DFT results

Q: What does r²SCAN give for fluorite-type In₂Pt?
A: The net moment is 0.00 μB per atom.

Q: What does PBEsol give for ZrO2: monoclinic ZrO2 with 1 Nb added, and 2 O and 1 Zr removed, in charge state +2, structure 24a4c6?
A: The energy from the start is -0.53 eV.

Task: estimate the r2SCAN+rVV10 result for trigonal Ga₃Pt₂ (P3̄m1, No. 164).
Answer: volume 16.2 Å³ per atom
In experiments on it, the volume is 15.95 Å³/atom (diffraction).

Q: What does an estimate of Eu²⁺'s light (r2SCAN+U ΔSCF and a learned potential's force constants) give for tetragonal Ba₃Rb₆P₄S₁₆ (P4̄2m, No. 111) (site: Ba1)?
A: The estimated Stokes shift of Eu²⁺ is 0.26 eV and the estimated width of Eu²⁺'s emission band at 300 K is 200 meV.

Q: What does HSE give for rutile (TiO₂)?
A: The computed least direct gap is 3.38 eV.
In experiments on it, the smallest direct gap is 3.2 eV (rutile).

Q: What does GGA-PBE give for dissolved hydrogen in molybdenum containing 220 parts per million rhodium at 100 °C?
A: The migration barrier is 0.119 eV and the trap's binding energy is 0.254 eV.

Q: What does HSE give for Cs2ZrB6O12 (R-3)?
A: The computed band gap is 6.85 eV.

Q: What does PBEsol give for the Si(001) surface with an additional 3 O and 2 Si (configuration 324311)?
A: The energy from the start is -2.80 eV.

Task: estimate the r²SCAN result for orthorhombic Pb₂Sb₂O₇ (Ima2, No. 46).
Answer: binding energy of a hydrogen-like donor 28.68 meV, orbital radius of a hydrogen-like donor 10.5 Å and static permittivity that screens a point charge 24.0

Q: What does r²SCAN give for tetragonal CaNaAs (P4/nmm, No. 129)?
A: The energy of formation is -1.02 eV per atom.

Task: estimate the r²SCAN result for the (10-12) surface of TiAs (P63/mmc).
Answer: work function 3.59 eV

Q: What does r²SCAN give for hexagonal GaMgLa (P6̄2m, No. 189)?
A: The density is 5.04 g/cm³, the energy above competing phases is -45 meV/atom, the cohesive energy is 3.38 eV/atom and the states at Fermi level is 0.14 per eV per atom.

Task: estimate the r²SCAN result for a hydrogen interstitial in tetragonal Al₂Tc₂GeSi (P4mm, No. 99).
Answer: binding energy of one added H atom -1.10 eV, volume that one added H atom takes up 3.3 Å³ and change of the cell's net moment with one H atom added 0.00 μB

Task: estimate the GGA-PBE result for a (100)-oriented surface of fcc Cu.
Answer: surface energy 1.49 J/m²
When the (100) surface of Cu (Fm-3m) is measured, the surface energy is 1.7 J/m² (single crystal, (100) face, 300 K).

Task: estimate the HSE (33% exact exchange) defect energies in mass action result for CdTe, doped with 10^18.7 cm⁻³ Cu, grown at 700 °C with anion share 1.
Answer: log10 of the holes per cm³ 18.12, log10 of the compensating charge per cm³ 16.37 and supersaturation -0.359 eV

Task: estimate the r²SCAN result for Ti3Nb2Ga3 (P63/mcm).
Answer: net moment 0.00 μB per atom